Simulation summary

Q: What does r²SCAN+rVV10 give for NiGe (C2/m, no. 12) ((001) biaxial strain, ε = +1.5%)?
A: The atomic volume is 13.4 Å^3/atom.
Experimentally, unstrained NiGe (Pnma) has a volume of 13.40 Å³/atom (diffraction).

Task: estimate the LDA result for ordered Sn₁.₅Si₁.₅N₄ (C2, no. 5) ([001] axis strained uniaxially by +1.5%).
Answer: calculated band-gap energy 1.54 eV

Task: estimate the mBJ result for Mg2BeCd3Te6 (P3m1) (-0.5% biaxial strain in the (0001) plane).
Answer: orientationally averaged effective hole mass (harmonic average) 0.437 mₑ

Task: estimate the PET-OMat-S (machine-learned potential) result for CoIn2 (Fddd).
Answer: E_f 0.01 eV per atom

Q: What does r²SCAN+D3(BJ) give for C₆H₁₆O₄P₂ (P-1, no. 2) (pressurized to 4 GPa)?
A: The electron effective mass m* is 0.97 mₑ.

Task: estimate the PET-MAD-S 1.6 (machine-learned potential) result for Au₄NbCd₃ (P4/mmm, no. 123) (remark: without LO-TO splitting).
Answer: highest Γ-point phonon frequency 179 cm-1

Q: What does LDA give for AlAgSeSO₈ (C2/m, no. 12) (C2/m site ordering, fraction of unlike pairs = 100%) (remark: doubtful: it includes the strain energy of another functional's geometry)?
A: The E_f is -1.42 eV per atom.

Q: What does r2SCAN give for W₂ZrHfC₂N₂ (C2/m, no. 12)?
A: The electronic DOS in a window of about ±0.4 eV centered on the Fermi energy is 0.401 states/eV per atom.